rhombohedral Ca2 In3 Mg1 Sr2 (R3m, no. 160) by DFT-r2SCAN -> cell volume per atom 31 Å^3/atom
orthorhombic Ag1 Au2 Cu1 Sn2 (Cmme, no. 67) by DFT-r2SCAN -> cell volume per atom 19 Å^3/atom
tetragonal Bi2 Ca1 O2 Sr4 (P4/mmm, no. 123) by SCAN -> cell volume per atom 28 Å^3/atom
Pb2MgGeSe2S2 (C2) by rSCAN -> cell volume per atom 24 Å^3/atom
orthorhombic La1 N2 O1 Ta1 (Fmmm, no. 69) by DFT-HSE06 -> cell volume per atom 13 Å^3/atom
orthorhombic La6 N6 Ni4 P3 Sb1 (Amm2, no. 38) by PET-OMat-S (machine-learned potential) -> cell volume per atom 16 Å^3/atom
InGa4N4Sb (Imm2) by PET-OMat-S (machine-learned potential) -> cell volume per atom 15 Å^3/atom
tetragonal Ba1 Mg1 O8 Ru2 (I-4, no. 82) by DFT-PBEsol -> cell volume per atom 13 Å^3/atom
Mg3BN3 (P4/mmm) by DFT-r2SCAN -> cell volume per atom 11 Å^3/atom [measured: Mg3BN3 (P63/mmc): volume 12.46 Å³/atom (diffraction)]
rhombohedral Cr5 Fe3 Mn3 Si5 (R3m, no. 160) by DFT-PBEsol (remark: doubtful) -> cell volume per atom 11 Å^3/atom
monoclinic Cu1 In1 Mg4 (C2/c, no. 15) by DFT-r2SCAN -> cell volume per atom 21 Å^3/atom
monoclinic Au3 In2 Pd4 (C2/m, no. 12) by SevenNet-l3i5 (machine-learned potential) -> cell volume per atom 17 Å^3/atom
monoclinic C3 Nb2 Zr2 (C2/m, no. 12) by DFT-HSE06 -> cell volume per atom 14 Å^3/atom
tetragonal Ag2 Be1 S4 Sn1 (I-4, no. 82) by DFT-r2SCAN -> cell volume per atom 21 Å^3/atom
Ba2CaSeO6 (Fm-3m) by DFT-r2SCAN -> cell volume per atom 14 Å^3/atom
CsC8 (P6/mmm) by DFT-PBEsol -> cell volume per atom 14 Å^3/atom
Ba6ZrO8 (Fm-3m) by SOGGA11 -> cell volume per atom 21 Å^3/atom
rhombohedral Cu6 Pt1 (R-3m, no. 166) by MEAM (force field) -> cell volume per atom 12 Å^3/atom
monoclinic F2 Ge1 Si1 Sr2 (Cm, no. 8) by DFT-r2SCAN -> cell volume per atom 20 Å^3/atom
Ag4TiSiTe6 (Cm) by DFT-PBEsol -> cell volume per atom 30 Å^3/atom
monoclinic Au2 Ge1 O3 (Cc, no. 9) by DFT-r2SCAN -> cell volume per atom 15 Å^3/atom
tetragonal Al1 Ga1 Ni2 Zr8 (P422, no. 89) by N12 -> cell volume per atom 19 Å^3/atom
tetragonal In1 Ni2 Np2 (P4/mbm, no. 127) by DFT-PBEsol (remark: not the ground state) -> cell volume per atom 18 Å^3/atom
rhombohedral Ca1 N2 Sn1 (R-3m, no. 166) by vdW-DF -> cell volume per atom 14 Å^3/atom